Crystal & Space group & System & Functional & Remark & Mean atomic volume [Å3/atom] & experimental value \\
\hline
GeS4SbY & I-4m2, No. 119 & - & PET-MAD-S 1.6 (machine-learned potential) & - & 23.4 & - \\
monoclinic HfO2 & - & under biaxial strain of -4.5% in the (010) plane & PET-MAD-S 1.6 (machine-learned potential) & - & 10.9 & unstrained HfO2 (P21/c): volume 11.53 Å³/atom (diffraction) \\
Ga2SbTi2Y & P4mm, No. 99 & at p = 2 GPa & MACE-MPA-0 (machine-learned potential) & - & 20.7 & - \\
AuGe2SbTe5 & P3m1, No. 156 & - & LDA & - & 25.8 & - \\
TiF2Br2 & Cmmm & +1% biaxial strain in the (010) plane & PET-OMAD-S+D3(BJ) (machine-learned potential) & - & 23.7 & - \\
BaO3P & P21/c, No. 14 & +3% strain applied along the [100] axis & GGA-PBE & - & 18.1 & - \\
ordered PbHf0.5Ti0.5O3 & Pmm2, No. 25 & under biaxial strain of +0.5% in the (001) plane & GGA-PBE & - & 13.9 & - \\
LiMg7 & P-6m2, No. 187 & under biaxial strain of -0.5% in the (0001) plane & MEAM (force field) & - & 22.6 & - \\
Hg3Zn5S8 & Pm & +3% uniaxial strain along [010] & LDA & - & 21.0 & - \\
In2N5Sc2Y & R-3m, No. 166 & - & PET-MAD-S 1.6 (machine-learned potential) & - & 12.4 & - \\
CrF2 & P21/c & +1.2% biaxial strain in the (100) plane & PBE+D3(BJ) & - & 13.3 & unstrained CrF2 (P21/c): volume 12.96 Å³/atom (diffraction) \\
ordered Zr0.5Ti0.5O2 & Cmmm, No. 65 & - & SevenNet-0+D3(BJ) (machine-learned potential) & - & 11.8 & - \\
O4SiTi & Pmma, No. 51 & - & GGA-PBEsol & - & 20.6 & - \\
CLi6Se & P-6m2, No. 187 & at p = 9 GPa & SevenNet-l3i5 (machine-learned potential) & - & 11.9 & - \\
BrCu & Pa-3, No. 205 & at p = 6 GPa & PET-OMAD-S (machine-learned potential) & - & 17.9 & BrCu (F-43m) at ambient pressure: volume 23.03 Å³/atom (diffraction) \\
ordered AlP0.5As0.5 & P3m1, No. 156 & -1% strain applied along the [0001] axis & GFN1-xTB (tight binding) & - & 21.3 & - \\
GaO3Sc & R32, No. 155 & - & MACE-MPA-0 (machine-learned potential) & - & 11.0 & - \\
CuH2AsO4 & Pna21 & -1% uniaxial strain along [010] & PET-OMAD-S (machine-learned potential) & - & 12.1 & - \\
LaNbO4 & P-4m2 & - & GGA-PBEsol & - & 12.4 & LaNbO4 (C2/c): volume 13.85 Å³/atom (diffraction) \\
S & Pbam, No. 55 & - & GGA-PBE & doubtful & 26.7 & S (Fddd): volume 25.76 Å³/atom (298 K, diffraction) \\
SrBeTiPb2 & P4/nmm & - & GGA-PBE & - & 24.7 & - \\
SmLa & R-3m & +0.75% uniaxial strain along [1-100] & GGA-PBE & - & 37.3 & - \\
ordered InP0.8As0.2 & I-4m2, No. 119 & under biaxial strain of -1.5% in the (001) plane & GFN1-xTB (tight binding) & - & 26.6 & - \\
HfPtS4 & P2/m & -1% uniaxial strain along [100] & PBE+D3(BJ) & - & 19.6 & - \\